First-principles data

DFT-r2SCAN predicts that CoNiB (cobalt nickel boride) (#127) has a ρ of 8.29 g/cm³, an energy relative to the most stable decomposition products of 24 meV/atom, a cohesive energy per atom of 5.41 eV per atom and a DOS at the Fermi level of 0.54 per eV per atom. DFT-r2SCAN gives tetragonal TlInTe<sub>2</sub> (#140) a bulk modulus B<sub>0</sub> of 23 GPa. As measured, it has a bulk modulus of 19.4 GPa (tetragonal TlSe-type (B37), powder, high-pressure synchrotron XRD).